DFT results

Mg₂CdS₃ (P3m1); r2SCAN+U, scaled to measurement; Mn²⁺ emission energy (r2SCAN+U): 1.86 eV
Ti₄Al₂ON (P-3m1); DFT (r2SCAN); modulus of elasticity in shear: 117 GPa; modulus of elasticity in tension: 284 GPa
Ir₃Ge₇ (Im-3m); DFT-PBEsol; total magnetic moment per atom: 0.0 μ_B/atom
Zr₂TaWC₄ (P6₃/mmc); DFT (r2SCAN); compression modulus: 296 GPa
K₂SbOF₅ (Cm), (110) facet; r2SCAN+rVV10; E_surf: 0.3 J/m^2
Na₈As₂S (C2/m); r2SCAN+rVV10; elongation ratio of the Wulff shape: 1.01; degree of flatness of the equilibrium particle shape: 1.21; Wulff area fraction of the main facet family: 43 %; weighted surface energy γ̄ (Wulff shape): 0.39 J/m^2; energy of formation for a particle 5 nanometres in size: -0.630 eV atom⁻¹; degree of sphericity of the equilibrium crystal habit: 0.87
CrBO3 (R-3c); DFT (r2SCAN); average volume per atom: 9 Å3/atom [experimental value: volume 8.59 Å³/atom (diffraction)]
YAgCdF₆ (P-6); hybrid DFT (HSE06); calculated energy band gap: 4.3 eV
Ag3ReO6 (R-3); DFT (r2SCAN); compression modulus: 107 GPa
LiAu₇ (I4/mmm); DFT (r2SCAN); E_form: -0.2 eV atom⁻¹
IrPt (R-3m); DFT (r2SCAN); ρ: 21.84 g/cc; cohesive energy E_c: 6.31 eV atom⁻¹; DOS at E_F: 1.232 per eV per atom
CsGaAs₄ (Pnma); r2SCAN+rVV10; total magnetic moment per atom: 0.0 μ_B/atom
Ba₃(O₂)₄ (Pmma); DFT (r2SCAN); average volume per atom: 18 Å3/atom
InBO₃ (P-62c); QSGW with the vertex; quasiparticle band gap from QSGW including vertex corrections: 5.58 eV; minimum vertical gap E_g,dir at the vertex-corrected QSGW level: 5.80 eV [experimental value: InBO3 (R-3c): band gap 5.4 eV (powder)]
Sr24RuSi8O7 (P-1); r2SCAN+rVV10; ρ: 4.02 g/cc; energy relative to competing phases: 121 meV per atom; cohesive energy E_c: 4.06 eV atom⁻¹
V₃O (C2/m), (40-1) facet; DFT (r2SCAN); WF: 3.0 eV